First-principles data

Calculations on CaNi₅(213̄0) surface [#191] (no spin) with r2SCAN yield a vacuum work function of 3.6 eV. Calculations on GeTe [#63] with r2SCAN+D4 yield a bulk modulus of 25 GPa. When GeTe (R3m) is measured, the bulk modulus is 36.7 GPa (resonant ultrasound spectroscopy at room temperature). With r2SCAN, we obtain for neutral V(N) in Hf₄CN₂ [#12] a change in net magnetic moment per vacancy of 0.00 μB. With r2SCAN+rVV10, we obtain for FeIn₃Al₈Sb₁₂(0 0 1) surface [#1] a γ_surf of 0.8 J/m². With r2SCAN, we obtain for Pb3HgNb2O9 [Cm] (remark: with spin-orbit coupling) an E_hull (compound itself excluded from the hull) of 51 meV per atom. With r2SCAN, we obtain for SrIrGe₃(1 0 1) surface [#107] a γ_surf of 1.0 J/m². Calculations on Bi₄As₂S₃ [#164] (start: r²SCAN) with G0W0 from r2SCAN yield a minimum over k of Ec(k) − Ev(k) in r2SCAN-based G0W0 of 0.91 eV and an energy of the minimum direct gap above Eg in r²SCAN-based G₀W₀ of 0.03 eV. Calculations on Ti₂AlB₂ [#187] with r2SCAN yield a ⟨γ⟩_Wulff of 2.503 J/m², a Wulff area fraction of the main facet family of 45 %, an equilibrium morphology flatness of 1.12, an elongation ratio of the Wulff shape of 1, a Wadell sphericity of the Wulff polyhedron of 0.95 and a formation energy at a particle size of 5 nm of -0.594 eV atom⁻¹. With PBEsol, we obtain for ScTi₉N₉(1 1 0) surface [#2] a γ_surf of 1.6 J/m². With r2SCAN, we obtain for ordered AgGa₀.₅Al₀.₅O₂ [#10] a bulk modulus of 167 GPa. Calculations on the (110) surface of antiperovskite Sr3SnO [Pm-3m] with r2SCAN yield a γ_surf of 0.7 J/m². With r2SCAN, we obtain for the (130) surface of Zr3NiN [Cmcm] (no spin) a vacuum work function of 3.7 eV.